Calculated properties

Within rigid-ion Morse (force field), ZnO [I4/m, no. 87] is found to have a volume of 13.8 Å³/atom. As measured, ZnO (P63mc) has a volume of 11.80 Å³/atom (diffraction).
Ti5Al3 [I4/mcm, no. 140] was studied in DFT (PBEsol) (remark: doubtful: the average over energy may be far from the value at the Fermi level itself, and can even change the other way), where its density of states within about 0.4 eV of the Fermi level equals 1.135 states/eV per atom.
Within PET-OMAD-S (machine-learned potential), Y2Mn2Ga2B [C2/m, no. 12] is found to have a volume of 16.4 Å³/atom.
Within PBEsol+DMFT, VMo3S7Se [P3m1, no. 156] is found to have a largest lasting moment of a d shell in the paramagnet of 0.487 μB, a largest instantaneous moment of a d shell of 1.815 μB and a mass enhancement of the quasiparticles of 1.456.
A nanosheet of ZnCl2 was studied in MACE-MPA-0 (machine-learned potential), where its mean in-plane Young's modulus of the sheet equals 14.46 N/m.
CBrN [P4/nmm, no. 129] was studied in OFR2, where its electron effective mass equals 0.74 m_e.
Within DFT (r2SCAN), Hf2TiMoO8 [C2/m] is found to have a volume of 11.7 Å³/atom.
Within DFT (r2SCAN), Cu2InGa4 [C2/m, no. 12] (+1.5% biaxial strain in the (100) plane) (remark: doubtful) is found to have an energy relative to the unstrained cell of 2.979 meV/atom.
chalcopyrite MgGeAs2 (at 0.5 GPa) was studied in DFT (r2SCAN), where its elastic constant C33 equals 76.18 GPa, its elastic constant C44 equals 42.31 GPa, its Poisson's ratio (Hill average) equals 0.297, its longitudinal speed of sound in a polycrystal equals 4.925 km/s, its transverse speed of sound in a polycrystal equals 2.647 km/s and its elastic Debye temperature equals 303.1 K.
Within DFT (PBEsol), CoAu3Sn4 [P-3m1, no. 164] (remark: without LO-TO splitting) is found to have a highest zone-center phonon of 236 cm-1.
AgBi [Cmcm] was studied in rSCAN, where its calculated band gap equals 0.00 eV. Measurements on AgBi (phase not stated) find a band gap of 0 eV (a metal, no gap).
Fe2Au5Si [Pbam] was studied in DFT (PBEsol) (remark: not the ground state), where its formation energy equals 0.17 eV/atom.